Calculated properties

orthorhombic K<sub>3</sub>Al<sub>2</sub>Bi<sub>3</sub> (space group Cmcm, orthorhombic) was studied in r2SCAN+rVV10, where its electron DOS mass m<sub>de</sub> equals 0.59 m_e, its conduction-band effective DOS at room temperature equals 1.1e+19 cm⁻³, its energy separation to the next conduction band equals 0.88 eV, its hole eff. mass equals 0.54 m_e, its hole density-of-states effective mass equals 0.66 m_e and its hole effective density of states (Nv) at room temperature equals 1.3e+19 cm⁻³.
Within r2SCAN+rVV10, monoclinic Na<sub>3</sub>PmBi<sub>2</sub>Te<sub>6</sub> (space group C2/m, monoclinic) is found to have an electron DOS mass m<sub>de</sub> of 1.9 m_e, a conduction-band effective DOS at room temperature of 6.6e+19 cm⁻³, an energy separation to the next conduction band of 0.13 eV, a hole eff. mass of 0.58 m_e, a hole density-of-states effective mass of 1.2 m_e and a hole effective density of states (Nv) at room temperature of 3.5e+19 cm⁻³.
monoclinic Ge<sub>2</sub>ON<sub>2</sub> (space group Cc, monoclinic) was studied in DFT (r2SCAN), where its electron DOS mass m<sub>de</sub> equals 0.31 m_e, its conduction-band effective DOS at room temperature equals 4.3e+18 cm⁻³, its energy separation to the next conduction band equals 2.58 eV, its hole eff. mass equals 3.0 m_e, its hole density-of-states effective mass equals 4.8 m_e and its hole effective density of states (Nv) at room temperature equals 2.7e+20 cm⁻³.
Within r2SCAN+rVV10, monoclinic Cs<sub>2</sub>NaVS<sub>4</sub> (space group P2<sub>1</sub>/m, monoclinic) is found to have an electron DOS mass m<sub>de</sub> of 5.4 m_e, a conduction-band effective DOS at room temperature of 3.2e+20 cm⁻³, an energy separation to the next conduction band of 0.00 eV, a hole eff. mass of 1.7 m_e, a hole density-of-states effective mass of 3.4 m_e and a hole effective density of states (Nv) at room temperature of 1.5e+20 cm⁻³.
monoclinic GaWMoO<sub>6</sub> (space group Pc, monoclinic) was studied in r2SCAN+U, where its electron DOS mass m<sub>de</sub> equals 4.4 m_e, its conduction-band effective DOS at room temperature equals 2.3e+20 cm⁻³, its separation between the lowest conduction band and the next one of the same spin equals 0.85 eV, its hole eff. mass equals 8.3 m_e, its hole density-of-states effective mass equals 8.9 m_e and its hole effective density of states (Nv) at room temperature equals 6.6e+20 cm⁻³.
AgIn5Se8 (space group P-42m) was studied in r2SCAN+rVV10, where its electron DOS mass m<sub>de</sub> equals 0.13 m_e, its conduction-band effective DOS at room temperature equals 1.2e+18 cm⁻³, its energy separation to the next conduction band equals 1.19 eV, its hole eff. mass equals 1.3 m_e, its hole density-of-states effective mass equals 5.3 m_e and its hole effective density of states (Nv) at room temperature equals 3e+20 cm⁻³.
monoclinic Y<sub>4</sub>N<sub>2</sub>S<sub>3</sub> (space group C2/c, monoclinic) was studied in DFT (r2SCAN), where its electron DOS mass m<sub>de</sub> equals 3.4 m_e, its conduction-band effective DOS at room temperature equals 1.6e+20 cm⁻³, its energy separation to the next conduction band equals 0.25 eV, its hole eff. mass equals 1.7 m_e, its hole density-of-states effective mass equals 2.9 m_e and its hole effective density of states (Nv) at room temperature equals 1.2e+20 cm⁻³.
Within r2SCAN+rVV10, rhombohedral KPaP<sub>2</sub> (space group R-3m, rhombohedral) is found to have an electron DOS mass m<sub>de</sub> of 11 m_e, a conduction-band effective DOS at room temperature of 9.2e+20 cm⁻³, an energy separation to the next conduction band of 0.12 eV, a hole eff. mass of 2.0 m_e, a hole density-of-states effective mass of 12 m_e and a hole effective density of states (Nv) at room temperature of 9.9e+20 cm⁻³.
Within r2SCAN+rVV10, tetragonal CsKMg<sub>2</sub>As<sub>2</sub> (space group P4mm, tetragonal) is found to have an electron DOS mass m<sub>de</sub> of 0.19 m_e, a conduction-band effective DOS at room temperature of 2e+18 cm⁻³, an energy separation to the next conduction band of 0.29 eV, a hole eff. mass of 0.80 m_e, a hole density-of-states effective mass of 2.1 m_e and a hole effective density of states (Nv) at room temperature of 7.4e+19 cm⁻³.
Within r2SCAN+rVV10, orthorhombic Na<sub>2</sub>YCl<sub>5</sub> (space group Cmcm, orthorhombic) is found to have an electron DOS mass m<sub>de</sub> of 5.3 m_e, a conduction-band effective DOS at room temperature of 3e+20 cm⁻³, an energy separation to the next conduction band of 0.00 eV, a hole eff. mass of 2.6 m_e, a hole density-of-states effective mass of 3.7 m_e and a hole effective density of states (Nv) at room temperature of 1.8e+20 cm⁻³.
monoclinic Cs<sub>2</sub>PdPu<sub>3</sub>O<sub>12</sub> (space group C2/m, monoclinic) was studied in DFT (r2SCAN), where its electron DOS mass m<sub>de</sub> equals 3.4 m_e, its conduction-band effective DOS at room temperature equals 1.6e+20 cm⁻³, its separation between the lowest conduction band and the next one of the same spin equals 0.21 eV, its separation between the spin-up and spin-down conduction band minima equals 0.10 eV, its hole eff. mass equals 0.35 m_e and its hole density-of-states effective mass equals 0.56 m_e.
monoclinic Cm<sub>4</sub>Po<sub>3</sub>S<sub>4</sub> (space group C2/m, monoclinic) was studied in r2SCAN+rVV10, where its electron DOS mass m<sub>de</sub> equals 2.3 m_e, its conduction-band effective DOS at room temperature equals 8.6e+19 cm⁻³, its separation between the lowest conduction band and the next one of the same spin equals 0.52 eV, its hole eff. mass equals 0.43 m_e, its hole density-of-states effective mass equals 1.3 m_e and its hole effective density of states (Nv) at room temperature equals 3.6e+19 cm⁻³.
Within DFT (r2SCAN), SrTcF6 (space group R-3) is found to have an electron DOS mass m<sub>de</sub> of 8.2 m_e, a conduction-band effective DOS at room temperature of 5.9e+20 cm⁻³, a separation between the lowest conduction band and the next one of the same spin of 0.00 eV, a separation between the spin-up and spin-down conduction band minima of 1.48 eV, a hole eff. mass of 16 m_e and a hole density-of-states effective mass of 22 m_e.
trigonal EuAlTeO<sub>6</sub> (space group P312, trigonal) was studied in DFT (r2SCAN), where its electron DOS mass m<sub>de</sub> equals 11 m_e, its conduction-band effective DOS at room temperature equals 8.8e+20 cm⁻³, its separation between the lowest conduction band and the next one of the same spin equals 3.61 eV, its separation between the spin-up and spin-down conduction band minima equals 3.44 eV, its hole eff. mass equals 4.3 m_e and its hole density-of-states effective mass equals 4.8 m_e.
Within r2SCAN+U+rVV10, RbPbMnBr5 (space group C2/c) is found to have an electron DOS mass m<sub>de</sub> of 1.8 m_e, a conduction-band effective DOS at room temperature of 5.9e+19 cm⁻³, a separation between the lowest conduction band and the next one of the same spin of 0.16 eV, a hole eff. mass of 1.8 m_e, a hole density-of-states effective mass of 2.8 m_e and a hole effective density of states (Nv) at room temperature of 1.2e+20 cm⁻³.
LiPb2BrCl4 (space group C2/m) was studied in r2SCAN+rVV10, where its electron DOS mass m<sub>de</sub> equals 0.42 m_e, its conduction-band effective DOS at room temperature equals 6.9e+18 cm⁻³, its energy separation to the next conduction band equals 0.45 eV, its hole eff. mass equals 1.1 m_e, its hole density-of-states effective mass equals 1.1 m_e and its hole effective density of states (Nv) at room temperature equals 2.9e+19 cm⁻³.
Within DFT (r2SCAN), cubic Cd<sub>4</sub>Al<sub>6</sub>MoO<sub>16</sub> (space group I-43m, cubic) is found to have an electron DOS mass m<sub>de</sub> of 0.52 m_e, a conduction-band effective DOS at room temperature of 9.5e+18 cm⁻³, an energy separation to the next conduction band of 1.49 eV, a hole eff. mass of 7.6 m_e, a hole density-of-states effective mass of 15 m_e and a hole effective density of states (Nv) at room temperature of 1.5e+21 cm⁻³.
Within r2SCAN+rVV10, tetragonal SnSe (space group I4mm, tetragonal) is found to have an electron DOS mass m<sub>de</sub> of 1.2 m_e, a conduction-band effective DOS at room temperature of 3.5e+19 cm⁻³, an energy separation to the next conduction band of 0.84 eV, a hole eff. mass of 0.15 m_e, a hole density-of-states effective mass of 1.0 m_e and a hole effective density of states (Nv) at room temperature of 2.7e+19 cm⁻³. In experiments on SnSe (Pnma), the hole mass is 0.35 m_e (photoemission).
Within DFT (r2SCAN), CuSO4 (space group P-42c) is found to have an electron DOS mass m<sub>de</sub> of 4.9 m_e, a conduction-band effective DOS at room temperature of 2.7e+20 cm⁻³, a separation between the lowest conduction band and the next one of the same spin of 4.83 eV, a hole eff. mass of 4.7 m_e, a hole density-of-states effective mass of 7.0 m_e and a hole effective density of states (Nv) at room temperature of 4.7e+20 cm⁻³.
tetragonal LiBe<sub>2</sub>AlSe<sub>4</sub> (space group I-42m, tetragonal) was studied in DFT (r2SCAN), where its electron DOS mass m<sub>de</sub> equals 0.52 m_e, its conduction-band effective DOS at room temperature equals 9.4e+18 cm⁻³, its energy separation to the next conduction band equals 0.00 eV, its hole eff. mass equals 0.81 m_e, its hole density-of-states effective mass equals 2.1 m_e and its hole effective density of states (Nv) at room temperature equals 7.8e+19 cm⁻³.
Within r2SCAN+rVV10, RbKGeSeS2 (space group C2/m) is found to have an electron DOS mass m<sub>de</sub> of 1.1 m_e, a conduction-band effective DOS at room temperature of 3e+19 cm⁻³, an energy separation to the next conduction band of 0.80 eV, a hole eff. mass of 2.0 m_e, a hole density-of-states effective mass of 2.4 m_e and a hole effective density of states (Nv) at room temperature of 9.2e+19 cm⁻³.
Within DFT (r2SCAN), tetragonal PrCdSbO (space group P4/nmm, tetragonal) is found to have an electron DOS mass m<sub>de</sub> of 2.5 m_e, a conduction-band effective DOS at room temperature of 1e+20 cm⁻³, an energy separation to the next conduction band of 0.00 eV, a hole eff. mass of 0.38 m_e, a hole density-of-states effective mass of 2.5 m_e and a hole effective density of states (Nv) at room temperature of 9.7e+19 cm⁻³.
Within DFT (r2SCAN), monoclinic K<sub>3</sub>PdIn<sub>2</sub>O<sub>6</sub> (space group C2/m, monoclinic) is found to have an electron DOS mass m<sub>de</sub> of 18 m_e, a conduction-band effective DOS at room temperature of 2e+21 cm⁻³, a separation between the lowest conduction band and the next one of the same spin of 0.03 eV, a hole eff. mass of 12 m_e, a hole density-of-states effective mass of 11 m_e and a hole effective density of states (Nv) at room temperature of 8.8e+20 cm⁻³.
Within DFT (r2SCAN), skutterudite Rh<sub>2</sub>Ge<sub>3</sub>Se<sub>3</sub> is found to have an electron DOS mass m<sub>de</sub> of 4.2 m_e, a conduction-band effective DOS at room temperature of 2.2e+20 cm⁻³, an energy separation to the next conduction band of 0.00 eV, a hole eff. mass of 0.23 m_e, a hole density-of-states effective mass of 0.21 m_e and a hole effective density of states (Nv) at room temperature of 2.4e+18 cm⁻³.
Within r2SCAN+rVV10, KAgTeCl6 (space group P312) is found to have an electron DOS mass m<sub>de</sub> of 3.5 m_e, a conduction-band effective DOS at room temperature of 1.7e+20 cm⁻³, an energy separation to the next conduction band of 0.10 eV, a hole eff. mass of 8.0 m_e, a hole density-of-states effective mass of 11 m_e and a hole effective density of states (Nv) at room temperature of 9.2e+20 cm⁻³.
Bi2Sn2Te5 (space group P-3m1) was studied in r2SCAN+rVV10, where its electron DOS mass m<sub>de</sub> equals 0.49 m_e, its conduction-band effective DOS at room temperature equals 8.5e+18 cm⁻³, its energy separation to the next conduction band equals 0.12 eV, its hole eff. mass equals 0.31 m_e, its hole density-of-states effective mass equals 0.35 m_e and its hole effective density of states (Nv) at room temperature equals 5.1e+18 cm⁻³.
Within DFT (r2SCAN), orthorhombic Ba<sub>3</sub>CuSb<sub>2</sub>O<sub>9</sub> (space group Cmc2<sub>1</sub>, orthorhombic) is found to have an electron DOS mass m<sub>de</sub> of 0.35 m_e, a conduction-band effective DOS at room temperature of 5.3e+18 cm⁻³, a separation between the lowest conduction band and the next one of the same spin of 0.19 eV, a hole eff. mass of 4.8 m_e, a hole density-of-states effective mass of 5.5 m_e and a hole effective density of states (Nv) at room temperature of 3.3e+20 cm⁻³.
In2TeS5 (space group P1) was studied in r2SCAN+rVV10, where its electron DOS mass m<sub>de</sub> equals 1.6 m_e, its conduction-band effective DOS at room temperature equals 4.9e+19 cm⁻³, its energy separation to the next conduction band equals 0.33 eV, its hole eff. mass equals 2.9 m_e, its hole density-of-states effective mass equals 7.2 m_e and its hole effective density of states (Nv) at room temperature equals 4.8e+20 cm⁻³.
K₃Mg₂US₆ (potassium magnesium uranium sulfide) (space group C2/m) was studied in DFT (r2SCAN), where its electron DOS mass m<sub>de</sub> equals 8.6 m_e, its conduction-band effective DOS at room temperature equals 6.3e+20 cm⁻³, its separation between the lowest conduction band and the next one of the same spin equals 0.00 eV, its separation between the spin-up and spin-down conduction band minima equals 0.35 eV, its hole density-of-states effective mass equals 25 m_e and its hole effective density of states (Nv) at room temperature equals 3.1e+21 cm⁻³.
triclinic NaPuAs<sub>2</sub>O<sub>7</sub> (space group P1, triclinic) was studied in DFT (r2SCAN), where its electron DOS mass m<sub>de</sub> equals 15 m_e, its conduction-band effective DOS at room temperature equals 1.4e+21 cm⁻³, its separation between the lowest conduction band and the next one of the same spin equals 0.05 eV, its hole eff. mass equals 14 m_e, its hole density-of-states effective mass equals 14 m_e and its hole effective density of states (Nv) at room temperature equals 1.3e+21 cm⁻³.
triclinic GaIBr (space group P1, triclinic) was studied in r2SCAN+rVV10, where its electron DOS mass m<sub>de</sub> equals 0.68 m_e, its conduction-band effective DOS at room temperature equals 1.4e+19 cm⁻³, its energy separation to the next conduction band equals 1.04 eV, its hole eff. mass equals 1.2 m_e, its hole density-of-states effective mass equals 3.8 m_e and its hole effective density of states (Nv) at room temperature equals 1.9e+20 cm⁻³.
cubic Ba<sub>2</sub>CoNpO<sub>6</sub> (space group Fm-3m, cubic) was studied in r2SCAN+U, where its electron DOS mass m<sub>de</sub> equals 11 m_e, its conduction-band effective DOS at room temperature equals 9.1e+20 cm⁻³, its separation between the lowest conduction band and the next one of the same spin equals 0.00 eV, its separation between the spin-up and spin-down conduction band minima equals 0.03 eV, its hole eff. mass equals 7.9 m_e and its hole density-of-states effective mass equals 11 m_e.